Simulation summary

Formula	Space group	Case	Method	Remark	Highest optical phonon frequency at Γ [cm⁻¹]	observed
gold aluminum sulfide AuAlS2	P2/c	uniaxial ε_[001] = +2.25%, ε⊥ = 0	HSE06	without LO-TO splitting	433	-
Zr2VAl3	R-3m	-2.4% uniaxial strain along [0001]	PBEsol	without LO-TO splitting	467	-
cesium gold cadmium telluride CsAuCdTe2	Cmme	-	r2SCAN	without LO-TO splitting	191	-
Ga2AlBP4	R3m	-	GFN1-xTB (tight binding)	without LO-TO splitting	645	-
yttrium niobium germanide YNb2Ge2	I4/mmm	-	HSE12s	without LO-TO splitting	284	-
ruthenium zinc phosphide Ru2ZnP	P4/mmm	-	rev-vdW-DF2	without LO-TO splitting	327	-
Kr	P63/mmc	pressure: 3 GPa	LDA	without LO-TO splitting	115	-
Ga5PAs3Sb	Imm2	-	LDA	without LO-TO splitting	349	-
Au2AgZn	P4/mmm	at 8 GPa	HISS	without LO-TO splitting	193	-
Cu-Ti-Sn compound CuTiSn	P63mc	-	HSE06	without LO-TO splitting	236	-
Y2SeO5	Aem2	with the lattice vectors of Bi2SeO5	r2SCAN+D3(BJ)	without LO-TO splitting	821	-
Y3Ir2Pd	P4/mmm	-	MACE-MPA-0 (machine-learned potential)	without LO-TO splitting	179	-
gold aluminum oxide AuAlO2	Pna21	-	r2SCAN	without LO-TO splitting	843	-
SbNO	Cc	under biaxial strain of -0.5% in the (001) plane	PBEsol	without LO-TO splitting	842	-
Hf-Cu-Rh compound Hf2CuRh	P4/mmm	-	HSE06	without LO-TO splitting	155	-
delafossite CuAlO2	R-3m	-	r2SCAN	without LO-TO splitting	773	highest zone-centre phonon = 773 cm⁻¹ (delafossite 3R, powder, 300 K, Raman spectroscopy)